Simulation summary

MACE-MPA-0 (machine-learned potential) run on LaSm [No. 166] finished: cell volume per atom = 35.4 Å^3/atom
PBE+U run on BiNiPbO5 [No. 12] finished: cell volume per atom = 14.1 Å^3/atom
GGA-PBEsol run on InGa5As2N8 [P-42m] finished: cell volume per atom = 12.8 Å^3/atom
GGA-PBEsol run on Sn2GeSiO8 [No. 82] finished: cell volume per atom = 10.1 Å^3/atom
PET-OMat-S (machine-learned potential) run on Ti2N2O [Cmc21], -3% uniaxial strain along [100] finished: cell volume per atom = 16.5 Å^3/atom
GGA-PBE run on MgCu2-type ScAl2, at 5 GPa finished: cell volume per atom = 17.2 Å^3/atom
SevenNet-l3i5 (machine-learned potential) run on Pb2HfTiO6 [No. 87] finished: cell volume per atom = 13.3 Å^3/atom
GGA-PBE run on praseodymium mononitride [No. 225] finished: cell volume per atom = 16.3 Å^3/atom; vs observed: volume = 17.12 Å³/atom (diffraction)
GGA-PBE run on HfNbO4 [No. 115], -3.6% strain applied along the [110] axis finished: cell volume per atom = 10.8 Å^3/atom
r2SCAN meta-GGA run on sodium hydride [No. 225], -1% isotropic strain within the (001) plane finished: cell volume per atom = 13.5 Å^3/atom; vs observed: unstrained NaH (Fm-3m): volume = 14.53 Å³/atom (diffraction)
MACE-MPA-0 (machine-learned potential) run on Sc2InN3 [No. 123], +3% strain applied along the [001] axis finished: cell volume per atom = 12.2 Å^3/atom
GGA-PBEsol run on ZrTa7Si8 [Amm2] finished: cell volume per atom = 15.9 Å^3/atom
GGA-PBEsol run on AgTe2Se [I4/mmm], -3% uniaxial strain along [001] finished: cell volume per atom = 24.6 Å^3/atom
PBE+D3(BJ) run on Zn2NCl [No. 160] finished: cell volume per atom = 16.5 Å^3/atom
MACE-MPA-0+D3(BJ) (machine-learned potential) run on Cd3Mg3SSe5 [No. 156] finished: cell volume per atom = 26.9 Å^3/atom
GGA-PBEsol run on BST 50/50 [No. 225], -2% isotropic strain within the (111) plane finished: cell volume per atom = 11.9 Å^3/atom
GGA-PBE run on lithium nickelate [No. 74] finished: cell volume per atom = 8.3 Å^3/atom
SevenNet-0 (machine-learned potential) run on TaNbC2 [No. 227] finished: cell volume per atom = 11.3 Å^3/atom
SevenNet-0 (machine-learned potential) run on corundum-type indium sesquioxide, -1% isotropic strain within the (10-10) plane finished: cell volume per atom = 13.2 Å^3/atom; vs observed: unstrained In2O3 (R-3c): volume = 12.61 Å³/atom (diffraction)
GGA-PBE run on nickel diphosphide [No. 58] finished: cell volume per atom = 13.9 Å^3/atom; vs observed: NiP2 (C2/c): volume = 14.50 Å³/atom (diffraction)
PET-MAD-S 1.6 (machine-learned potential) run on AuSn2 [I4/mmm], -3.6% biaxial strain in the (001) plane finished: cell volume per atom = 22.9 Å^3/atom; vs observed: unstrained AuSn2 (Pbca): volume = 23.88 Å³/atom (diffraction)
PET-OMat-S (machine-learned potential) run on Al5In3P2N2Sb4 [Cm] finished: cell volume per atom = 23.3 Å^3/atom
DFT-LDA run on YMn2Al3 [No. 191] finished: cell volume per atom = 16.0 Å^3/atom
rev-vdW-DF2 run on W2SSe3 [P3m1], -1.2% biaxial strain in the (0001) plane finished: cell volume per atom = 19.5 Å^3/atom
PET-OMat-S (machine-learned potential) run on GeSiCSn [No. 25] finished: cell volume per atom = 18.8 Å^3/atom
GGA-PBE run on GaScAl2O6 [No. 146], -0.8% isotropic strain within the (11-20) plane finished: cell volume per atom = 9.8 Å^3/atom
optB88-vdW run on ScGaN2 [No. 166], +1% isotropic strain within the (10-10) plane finished: cell volume per atom = 10.8 Å^3/atom
PET-OMAD-S (machine-learned potential) run on TaWC [No. 156] finished: cell volume per atom = 12.9 Å^3/atom
PET-OMat-S (machine-learned potential) run on AgCrTe2 [R3m] finished: cell volume per atom = 26.4 Å^3/atom
RPBE run on elemental tin [No. 74] finished: cell volume per atom = 29.7 Å^3/atom; vs observed: Sn (I41/amd): volume = 27.06 Å³/atom (298 K, diffraction)
r2SCAN meta-GGA run on zinc-blende CdSe [F-43m], at 2 GPa finished: cell volume per atom = 28.0 Å^3/atom; vs observed: CdSe (P63mc) at ambient pressure: volume = 28.05 Å³/atom (diffraction)
PBE+D3(BJ) run on Cd2SeTe [R3m], +1% biaxial strain in the (0001) plane finished: cell volume per atom = 32.3 Å^3/atom